| Compound | Symmetry | System | Method | Calculated band gap [eV] | measured |
|---|---|---|---|---|---|
| monoclinic Ge2HfN4 | P21/m, no. 11 | - | PBE+rVV10L | 1.57 | - |
| Ti3Mo3Al2C4 | P3m1 | -1% biaxial strain in the (10-10) plane | DFT (PBEsol) | 0.00 | - |
| trigonal Pd4SnTe5Se5 | P3m1, no. 156 | - | r2SCAN+rVV10 | 0.00 | - |
| monoclinic tantalum ditelluride | C2/m, no. 12 | biaxially strained by -1.5% in the (001) plane, cell otherwise fixed | DFT-LDA | 0.00 | unstrained TaTe2 (C2/m): band gap = 0 eV (metallic, no gap) |
| Cu3Al5 | Pmm2 | -1.5% uniaxial strain along [001] | DFT (PBE) | 0.00 | - |
| Ta3NbO10 | Pm | at 15 GPa | HSE06@PBE | 4.02 | - |
| BaScBO3F2 | P-62c | - | PBEsol0 | 7.85 | - |
| ZrS2 | P-3m1 | -1.5% biaxial strain in the (0001) plane, other dimensions held | B3LYP | 1.65 | unstrained ZrS2 (P-3m1): band gap = 1.82 eV |
| Cu3PS4 | Pm | +0.8% biaxial strain in the (001) plane | DFT-LDA | 0.00 | - |
| 3R-niobium diselenide | - | -4.5% isotropic strain within the (0001) plane | AM05 | 0.00 | unstrained NbSe2 (trigonal prismatic polymorph): band gap = 0 eV (a metal, no gap) |
| ZnCdGa4O8 | F-43m | - | HSE06@PBE | 3.60 | - |
| rhombohedral TiFe2PbO6 | R3, no. 146 | +1% isotropic strain within the (0001) plane | PBE0 | 3.21 | - |
| monoclinic Mn2CuAgAs2 | Pm, no. 6 | - | DFT (PBE) | 0.00 | - |
| orthorhombic sodium ferrate (Na2FeO4) | Cmcm, no. 63 | -2.4% isotropic strain within the (001) plane | HSE06 hybrid DFT | 2.86 | - |
| GeSiO4 | I-4 | - | HSE06@PBE | 6.34 | - |
| trigonal InAl5N6 | P31m, no. 157 | +3% isotropic strain within the (0001) plane | HSE06 hybrid DFT | 3.71 | - |
| Ag2TaNbO6 | C2 | - | r2SCAN+rVV10 | 1.90 | - |
| monoclinic lanthanum scandate (LaScO3) | C2/m, no. 12 | - | DFT (PBEsol) | 2.96 | LaScO3 (Pnma): band gap = 6.0 eV (onset of optical conductivity) |
| hexagonal Cd2SSe | P63mc, no. 186 | - | PBEsol0 | 2.05 | - |
| trigonal ZnMgSSe | P3m1, no. 156 | - | GW (G₀W₀@PBE) | 2.96 | - |
| h-boron nitride | P63/mmc, no. 194 | -1.5% isotropic strain within the (0001) plane | rev-vdW-DF2 | 3.62 | unstrained BN (hexagonal, P63/mmc): band gap = 6.5 eV (approximate) |
| orthorhombic Ru2Ba2N3F3 | Fmm2, no. 42 | uniaxial strain ∥ [100]: -0.8% | DFT (PBE) | 0.00 | - |
| hexagonal germanium carbide (GeC) | P63mc, no. 186 | in the SiC lattice | PBE0@PBE | 3.79 | - |
| BiSbO4 | P-4m2 | at 15 GPa | DFT-LDA | 0.00 | - |
| orthorhombic BiAgZn2O4 | Pmc21, no. 26 | +1.5% isotropic strain within the (001) plane | DFT (PBEsol) | 0.00 | - |
| tetragonal Al2AsP | P-4m2, no. 115 | uniaxial strain ∥ [001]: +3%, transverse dimensions constant | PBE0@PBE | 2.45 | - |
| CaO | - | sheet | HSE06 hybrid DFT | 3.58 | - |
| trigonal ZnHg2MgS4 | P3m1, no. 156 | - | HSE06@PBE | 1.20 | - |
| trigonal GaInN2 | P3m1, no. 156 | - | HSE06@PBE | 1.08 | In0.5Ga0.5N (alloy, wurtzite, P63mc): band gap = 1.75 eV (film, 295 K, optical absorption) |
| Lu2InGaO6 | P-6m2 | - | DFT (PBEsol) | 1.92 | - |
| cubic GaIn3N4 | P-43m, no. 215 | +1.5% isotropic strain within the (001) plane | LAK | 0.34 | - |
| monoclinic Mo4SSe7 | Cm, no. 8 | external pressure of 1 GPa | PBE0@PBE | 1.73 | - |